At the MACE-MPA-0 (machine-learned potential) level, neutral V_Ga (site 2 of 4) in Ga₁₀NiCe₂ (No. 139) (26-atom host supercell, chemical potentials taken from the elemental phases) shows an energy of formation of 0.24 eV.
At the GFN1-xTB (tight binding) level, Ga3AlP2NAs (Pm) shows a Hill-averaged shear modulus G_H of 36.38 GPa, a Young's modulus (Voigt–Reuss–Hill average) of 93.06 GPa, a Poisson's ratio (Voigt–Reuss–Hill average) of 0.279, a Vickers hardness H_V from an empirical formula of 5.494 GPa, an aggregate compressional wave velocity V_P of 5.429 km/s and a shear sound speed (polycrystalline) of 3.006 km/s.
According to DFT-r2SCAN, corundum-type divanadium trioxide(10-11) (No. 167) (thickness t = 6.0 Å) has an average nearest-neighbor distance of 1.862 Å, a film thickness measured between the outermost atomic centers of 6.008 Å and a shortest interatomic distance of 1.806 Å.
At the DFT-r2SCAN level, S_N (next to 6 Ti) in Hf₂Ti₅C₂N₅ (No. 2) (on 1 of 10 sublattice sites) shows a substitution energy of 2.03 eV.
At the rev-vdW-DF2 level, neutral Srᵢ in Rh₄SrSi₃ (No. 123) (32 atoms/cell) shows a DOS near E_F (about ±0.4 eV) of 0.409 states/eV per atom.
At the DFT-PBEsol level, SnTa₈(110) (No. 139) (thickness t = 20.8 Å) shows a surface energy of 3.05 J m-2.
According to DFT-r2SCAN, neutral V_La (14-fold site) in Ir₄La₃P₄ (No. 71) (33 atoms/cell) has a DOS near E_F (about ±0.4 eV) of 0.398 states/eV per atom.
In the lab, TiSi2 (Fddd) shows a = 4.8, b = 8.268, c = 8.552 Å (diffraction, on the paper's own axes). According to DFT-r2SCAN, C54 TiSi2 (Fddd) has a unit cell dimension a of 4.777 Å, a b-axis lattice constant of 8.221 Å and a c-axis lattice parameter of 8.529 Å.
At the PBEsol+D3(BJ) level, neutral Na_Ba in Ba₄NaB₃N₆ (No. 229) (28-atom host supercell, chemical potentials taken from the elemental phases) (remark: doubtful: it includes the strain energy of another functional's geometry) shows an energy of formation of 3.44 eV.
According to DFT (LDA), ruthenia (No. 136) has a DOS near E_F (about ±0.4 eV) of 0.723 states/eV per atom.
At the DFT-r2SCAN level, Ni₄MoTa₅Ru₆ (No. 42) shows a DOS near E_F (about ±0.4 eV) of 0.970 states/eV per atom and a mixing energy relative to Ru₃Mo₃Ni₂ and Ru₃Ta₃Ni₂ in the P4mm structure of -22.23 meV atom⁻¹.
At the r2SCAN+D3(BJ) level, ReWMoTaSe₈ (No. 25) shows a mixing energy relative to TaMo₂ReSe₈ and TaW₂ReSe₈ in the Pmm2 structure of 1.351 meV atom⁻¹ and a Poisson's ratio (Voigt–Reuss–Hill average) of 0.216.
At the DFT-HSE06 level, neutral Liᵢ in TlHgRbCl₆ (No. 149) (27 atoms/cell) (remark: doubtful) shows a total spin moment per cell of 1 μB.
According to r2SCAN+D3(BJ), Li_Ga in beta-gallium monoselenide (No. 194) (on 1 of 16 sublattice sites) (remark: doubtful: it includes the strain energy of another functional's geometry) has a substitution energy of 0.70 eV.
According to DFT-PBEsol, Cu₁₃Ni₂ (No. 2) has a DOS near E_F (about ±0.4 eV) of 0.425 states/eV per atom.
At the HISS level, neutral Pt_Y in AgPt₉Y₂ (No. 123) (24 atoms/cell) shows a DOS near E_F (about ±0.4 eV) of 0.666 states/eV per atom.
According to SCAN, Ga₂AlInAs₂P₂ (No. 6) has a mixing energy relative to InGa₃As₂P₂ and InAl₃As₂P₂ in the Pmm2 structure of 0.514 meV atom⁻¹.
According to PET-MAD-S 1.6 (machine-learned potential), InAgSeTe(010) (No. 9) (thickness t = 13.3 Å) has a surface energy of 0.29 J m-2.
At the DFT (LDA) level, neutral Oᵢ in Al₃Ga₃In₂Sb₈ (No. 1) (32-atom host supercell, chemical potentials taken from the elemental phases) (remark: doubtful: it includes the strain energy of another functional's geometry) shows an energy of formation of -2.79 eV.
According to DFT-PBEsol, W substituting for Sc in ScHfZr2N (P2/m) (1 in 6) has a DOS near E_F (about ±0.4 eV) of 0.814 states/eV per atom.
According to DFT-HSE06, a (110) film of Nb8Pt (about 14 Å thick, with Mo for the outermost Nb) has an E_vac − E_F of 4.74 eV.
At the PET-OMAD-S (machine-learned potential) level, neutral V_Cl (3-fold site) in W₂K₄OCl₁₀ (No. 139) (34-atom host supercell, chemical potentials taken from the elemental phases) shows an energy of formation of 2.81 eV.
According to DFT-r2SCAN, Na substituting for Mo in A15 Mo3Ge (Pm-3n) (1 in 24) has a DOS near E_F (about ±0.4 eV) of 0.486 states/eV per atom.
At the DFT-r2SCAN level, Hg_Ag (site 2 of 4) in silver vanadium trioxide (No. 1) (on 1 of 8 sublattice sites) shows a total spin moment per cell of 1 μB and a max. atomic spin moment m_s of 0.210 μB.